Simulation summary

Task: estimate the SevenNet-l3i5 (machine-learned potential) result for Ta3Cr2Rh (P4/mmm, no. 123).
Answer: elastic modulus C44 18.02 GPa, VRH Poisson's ratio 0.443, isotropic aggregate V_P 4.316 km/s, shear sound speed (polycrystalline) 1.380 km/s and θ_D from elastic constants 188.4 K

Q: What does SOGGA give for hexagonal WO3 (P6/mmm, no. 191) (sheared by +1.12% between the [1-100] and [0001] axes) (remark: doubtful)?
A: The directionally averaged hole effective mass (harmonic mean) is 1.853 m₀.

Q: What does OFR2 give for AuIn2 (Pnma, no. 62)?
A: The density of electronic states g(E) within roughly 0.4 eV on either side of the Fermi level is 0.398 states/eV per atom.

Task: estimate the PET-MAD-S 1.6 (machine-learned potential) result for GeBi2Te4 (R-3m, no. 166) (R-3m-ordered, unlike-pair fraction 20%) (remark: doubtful: it includes the strain energy of another functional's geometry).
Answer: ΔE relative to the R-3m ordered structure (40% unlike pairs) 16.63 meV atom⁻¹

Q: What does r2SCAN meta-GGA give for Nb2Pt3 (P3m1, no. 156) (at p = 12 GPa)?
A: The density of electronic states g(E) within roughly 0.2 eV on either side of the Fermi level is 0.791 states/eV per atom.

Q: What does DFT (PBEsol) give for ordered Si1.5Ge0.5C3 (Cm, no. 8)?
A: The absorption edge at α = 10 μm⁻¹ is 3.333 eV, the optical reflectivity at a wavelength of 589 nm is 26.36 %, the n at 589 nm is 3.110, the k at 589 nm is 0.036, the n at 193 nm is 3.579 and the k at 193 nm is 2.145.

Q: What does HSE06 hybrid DFT give for Ga3AlAs3Sb (R3m, no. 160) ((0001) plane strained biaxially by +2.4%)?
A: The calculated minimum direct band gap is 0.564 eV, the total energy per atom referenced to zero strain is 12.43 meV atom⁻¹ and the mean biaxial stress (tension positive) is 3.405 GPa.

Task: estimate the vdW-DF-C09 result for BaSn (P63/mmc, no. 194) (keeping the BaBi lattice).
Answer: mean carrier speed at the Fermi energy 2.653 10⁵ m/s

Q: What does PET-OMat-S (machine-learned potential) give for LaRuFeSi2 (I-4m2, no. 119)?
A: The lowest q = 0 optical phonon frequency ν_opt (minus sign if imaginary) is 130.1 cm⁻¹.

Task: estimate the PBEsol+U result for Sr2NiTeO6 (Immm, no. 71) (↑↑↓ spin order).
Answer: maximum atom-resolved spin moment 1.810 μ_B and magnetic energy difference E − E(FM start) -21.52 meV per Ni atom

Experimentally, C9H8BrNO (P-1) has a = 7.471, b = 7.526, c = 9.411 Å (298 K, X-ray diffraction, on the paper's own axes).
Q: What does r2SCAN+D3(BJ) give for C9H8BrNO (P-1, no. 2)?
A: The cell length a is 7.409 Å, the b-axis lattice constant is 7.451 Å, the unit-cell parameter c is 9.148 Å, the crystallographic density D_x is 1.870 g/cm³, the average nearest-neighbor distance is 1.182 Å and the shortest center-to-vertex distance in the C coordination polyhedron is 1.080 Å.

Task: estimate the PET-MAD-S 1.6 (machine-learned potential) result for Ga8PAs4Sb3 (R3m, no. 160).
Answer: volume per atom 24.7 Å³/atom

Task: estimate the Stillinger-Weber (force field) result for Cd3ZnSe3Te (Pmm2, no. 25).
Answer: shear modulus (VRH average) 28.48 GPa, aggregate Young's modulus Y (VRH) 72.75 GPa, VRH Poisson's ratio 0.277, isotropic aggregate V_P 4.019 km/s, shear sound speed (polycrystalline) 2.232 km/s and θ_D from elastic constants 244.2 K

As measured, unstrained CaCd2P2 (P-3m1) has a volume of 22.28 Å³/atom (diffraction).
Task: estimate the DFT (PBEsol) result for CaCd2P2 (P-3m1, no. 164) ((0001) plane strained biaxially by +1%).
Answer: volume per atom 22.0 Å³/atom

Task: estimate the r2SCAN meta-GGA result for CuCl2 (P21/c, no. 14).
Answer: magnetization M 0.33 μ_B/atom

Task: estimate the PBEsol+SOC result for ZrB2C (R-3m, no. 166) (keeping the UB2C lattice).
Answer: density of electronic states g(E) within roughly 0.4 eV on either side of the Fermi level 0.312 states/eV per atom

Q: What does MACE-MPA-0 (machine-learned potential) give for ScRe5 (C2/m, no. 12)?
A: The shear modulus (VRH average) is 98.76 GPa, the aggregate Young's modulus Y (VRH) is 269.0 GPa, the VRH Poisson's ratio is 0.362, the isotropic aggregate V_P is 5.117 km/s, the shear sound speed (polycrystalline) is 2.379 km/s and the θ_D from elastic constants is 320.1 K.

Q: What does BEEF-vdW give for MnFeCo4Ga2 (R-3m) (R-3m order with 50% unlike pairs) (remark: doubtful: it includes the strain energy of another functional's geometry)?
A: The ΔH_f is -0.19 eV per atom.

Q: What does WC give for Co2InGe (Fm-3m, no. 225)?
A: The magnetization M is 0.33 μ_B/atom.

Task: estimate the HSE06 hybrid DFT result for Ba3Te2O9 (R-3m, no. 166).
Answer: crystallographic density D_x 6.692 g/cm³, average nearest-neighbor distance 2.097 Å, cell length a 5.737 Å, unit-cell parameter c 21.18 Å and average Te-site bond length (3 nearest neighbors) 1.847 Å

Task: estimate the r2SCAN meta-GGA result for Al6P4SbAs (C222, no. 21).
Answer: bulk modulus B_0 81 GPa

Task: estimate the PBEsol+D3 result for Li2AgAsI6 (R-3).
Answer: calculated minimum direct band gap 2.069 eV

Q: What does HSE06 hybrid DFT give for OsTl2 (Fddd)?
A: The calculated band-gap energy is 0.00 eV.

Q: What does CAM-B3LYP give for Sr2ZrO2Se2 (I4/mmm, no. 139)?
A: The absorption edge at α = 10 μm⁻¹ is 5.745 eV, the optical reflectivity at a wavelength of 589 nm is 12.05 %, the n at 589 nm is 2.063, the k at 589 nm is 0.000, the n at 193 nm is 2.708 and the k at 193 nm is 0.392.